{"formula": "Ni₃RuSb₃", "sg": "P2₁, No. 4", "xc": "GGA-PBEsol", "magnetic moment per atom [μB/atom]": 0.00}
{"formula": "Al₂V₂O₇", "sg": "P1̄, No. 2", "case": "spin-paired calculation", "xc": "r2SCAN meta-GGA", "volumetric mass density [g cm⁻³]": 4.38, "E_coh per atom [eV/atom]": 6.17}
{"formula": "Cu7PtO6", "sg": "C2/m", "xc": "r²SCAN+U", "rigidity modulus [GPa]": 21, "Young's modulus of elasticity [GPa]": 61}
{"formula": "Ba3Mn2Cu4As2Te4", "sg": "I4/mmm", "xc": "r²SCAN+rVV10", "volumetric mass density [g cm⁻³]": 6.46, "E_coh per atom [eV/atom]": 3.95}
{"formula": "ScHgIn", "sg": "P63/mmc", "xc": "r2SCAN meta-GGA", "remark": "the magnetic order is undecided", "maximum magnetic moment on an individual atom [Bohr magnetons]": 0.30, "J_s [T]": 0.00, "absolute spin polarisation at the Fermi level [%]": 0.00, "magnetic energy difference ΔE = E_other − E_FM (lowest-energy other order) [meV per magnetic atom]": -1.5}
{"formula": "Cr2CuAs2", "sg": "P3m1", "xc": "r²SCAN+rVV10", "magnetic moment per atom [μB/atom]": 0.01}
{"formula": "spinel tricobalt tetraselenide", "sg": "Fd3̄m, No. 227", "xc": "r2SCAN meta-GGA", "bulk modulus [GPa]": 90}
{"formula": "La₄SbO₄I", "sg": "Cmmm, No. 65", "xc": "r²SCAN+D4", "magnetic moment per atom [μB/atom]": 0.00}
{"formula": "Ni2P2O7", "sg": "P-31m", "xc": "r²SCAN+U", "volume per atom [Å³ per atom]": 11.7, "measured": "Ni2P2O7 (P21/c): volume 10.42 Å³/atom (diffraction)"}
{"formula": "CuSeS", "sg": "Pmn21", "xc": "r²SCAN+rVV10", "volume per atom [Å³ per atom]": 17.7}
{"formula": "nickeline (NiAs)", "sg": "P63/mmc", "xc": "r²SCAN+rVV10", "volume per atom [Å³ per atom]": 13.9, "measured": "volume 14.07 Å³/atom (diffraction)"}
{"formula": "NaCaMgAlSi4O12", "sg": "C2", "case": "(110) surface", "xc": "r2SCAN meta-GGA", "surface energy γ [J m-2]": 1.09}
{"formula": "AlZr₂Se₆", "sg": "P1, No. 1", "xc": "r²SCAN+rVV10", "volumetric mass density [g cm⁻³]": 4.82, "decomposition energy (negative if stable) [meV per atom]": 55, "E_coh per atom [eV/atom]": 4.83, "DOS at E_F [per eV per atom]": 0.11}
{"formula": "Nb3MnC", "sg": "P4/nmm", "xc": "r2SCAN meta-GGA", "heat of formation [eV/atom]": -0.23}
{"formula": "LiMgGaAlPbBi", "sg": "P4/mmm, No. 123", "xc": "r2SCAN meta-GGA", "heat of formation [eV/atom]": -0.11}
{"formula": "Ir₂AsP₃", "sg": "P2₁, No. 4", "xc": "r²SCAN+rVV10", "magnetic moment per atom [μB/atom]": 0.00}